compound & symmetry & system & functional & remark & theoretical energy band gap [eV] & measured \\
\hline
AlH3 & R-3c & - & HSE06 & - & 3.66 & optical gap 3.72 eV (powder, UV-vis diffuse reflectance absorption edge) \\
Al5N2P3 & R3m & on the lattice of Ga5N2P3 & LDA & - & 0.00 & - \\
GeSiO4 & Cmmm & - & LDA (VWN) & - & 3.14 & - \\
K3VO4 & I-42m & - & LDA & - & 3.49 & - \\
AlClIBr & P1 & - & vdW-DF3-opt1 & - & 3.03 & - \\
Na3TaSe4 & I-42m & - & TASK & - & 3.32 & - \\
Pb2Cd2SSe3 & R3m & on the lattice of Sn2Cd2SSe3 & optB88-vdW & - & 0.32 & - \\
CdZn4S3Te2 & R3m & at 2 GPa & HSE06 & - & 1.33 & - \\
GaAl2P3 & P3m1 & - & HSE06@PBE & - & 2.26 & - \\
Ag5H4F & R-3m & - & mTASK & - & 0.98 & - \\
Ta2MoSe4Te2 & P3m1 & -3.6% uniaxial strain along [11-20] & rVV10 & - & 0.00 & - \\
ScInN2 & R-3m & +1.6% biaxial strain in the (0001) plane & optB86b-vdW & - & 1.91 & - \\
CaCdO2 & R-3m & - & HSE06 & - & 3.30 & Cd0.5Ca0.5O (alloy, Fm-3m): optical gap 2.83 eV \\
InAlWO6 & P-31c & +3% biaxial strain in the (0001) plane & LC-ωPBE & doubtful: the run may have ended in a false, metastable or unconverged electronic or spin state & 9.68 & - \\
Ga2Se3 & I41md & +2.4% biaxial strain in the (001) plane, other dimensions held & evGW0@r2SCAN & - & 3.27 & unstrained Ga2Se3 (β, Cc): band gap 2.04 eV (77 K, indirect, electroabsorption) \\
Cu2SnBr6 & R-3 & at 2 GPa & DD-RSH-CAM & - & 2.61 & - \\